Calculated properties

Crystal; Symmetry; Method; Remark; Result; lab value
monoclinic CaBiSe₂Br; No. 12; HSE06; -; calculated smallest direct gap 2.54 eV; -
tetragonal CuGa₂AsTe₂; No. 119; HSE06; -; "calculated smallest direct gap 0.94 eV; calculated band-gap energy (incl. SOC) 0.75 eV"; -
monoclinic YScO₂(O₂); No. 8; HSE06; -; calculated smallest direct gap 5.60 eV; -
monoclinic SrMo₂O₄(AsO₄)₂; No. 14; HSE06; -; "calculated smallest direct gap 4.43 eV; calculated band-gap energy (incl. SOC) 4.33 eV"; -
orthorhombic Sc₂Se₃; No. 70; HSE06; -; calculated smallest direct gap 1.38 eV; band gap = 2.13 eV
cubic Mg₂Si; No. 225; HSE06; -; calculated smallest direct gap 2.54 eV; smallest direct gap = 2.17 eV
orthorhombic CsNdZnTe₃; No. 63; HSE06; 4f levels left out; calculated smallest direct gap 2.05 eV; -
Sc3GaO6; Ia-3; HSE06; -; calculated smallest direct gap 4.41 eV; -
rhombohedral ZnPtO₃; No. 161; HSE06; -; calculated smallest direct gap 2.46 eV; -
glaserite-type Na₃Fe(PO₄)₂; -; r2SCAN+U; -; calculated smallest direct gap 2.72 eV; -
orthorhombic Pr₂NBr₂F; No. 72; HSE06; 4f levels left out; calculated smallest direct gap 3.55 eV; -
beta-NbON; -; HSE06; -; calculated smallest direct gap 2.86 eV; NbON (P21/c): band gap = 2.1 eV (film)
SrTa2O6; Pnma; r2SCANh; -; "calculated smallest direct gap 4.68 eV; theoretical density 7.68 g/cc; energy relative to competing phases -30 meV per atom"; band gap = 4.4 eV (orthorhombic)
LaCrOSe2; Pnma; HSE06; -; "calculated smallest direct gap 1.70 eV; calculated band-gap energy (incl. SOC) 1.24 eV"; -
rhombohedral NaBO₂; No. 167; HSE06; -; calculated smallest direct gap 6.04 eV; -
tetragonal CuCd₂InS₄; No. 121; r2SCAN+rVV10; -; calculated smallest direct gap 0.61 eV; -
monoclinic SrAl₄O₇; No. 15; HSE06; -; "calculated smallest direct gap 5.55 eV; calculated band-gap energy (incl. SOC) 5.55 eV; theoretical density 3.25 g/cc; energy relative to competing phases 1 meV per atom"; "SrAl4O7 (C2/c): optical gap = 5.11 eV (powder, doped with 15% Dy3+, combustion synthesis, UV absorption); SrAl4O7 (β, orthorhombic, Cmme): density = 4.84 g/cm³ (single crystal, X-ray density, phase prepared at high pressure)"
monoclinic C₆ON₄; No. 14; HSE06+D3; -; "calculated smallest direct gap 6.06 eV; theoretical density 1.45 g/cc; energy relative to competing phases 787 meV per atom"; -
δ′-SrSiO3; P21/c; HSE06; -; calculated smallest direct gap 6.53 eV; -
Magnéli phase V₅O₉; -; HSE06; -; calculated smallest direct gap 0.88 eV; band gap = 0.2 eV
tetragonal Pb₃SnTe₄; No. 123; r2SCANh; -; "calculated smallest direct gap 0.85 eV; theoretical density 7.62 g/cc; energy relative to competing phases 4 meV per atom"; -
trigonal BiIn₃Te₂; No. 156; HSE06; -; calculated smallest direct gap 0.07 eV; -
tetragonal ErOBr; No. 129; HSE06+D3; 4f levels left out; "calculated smallest direct gap 5.50 eV; calculated band-gap energy (incl. SOC) 5.36 eV"; -
hexagonal tungsten bronze-type AlF₃; -; HSE06; -; calculated smallest direct gap 10.26 eV; AlF3 (R-3c): band gap = 11.0 eV (approximate value)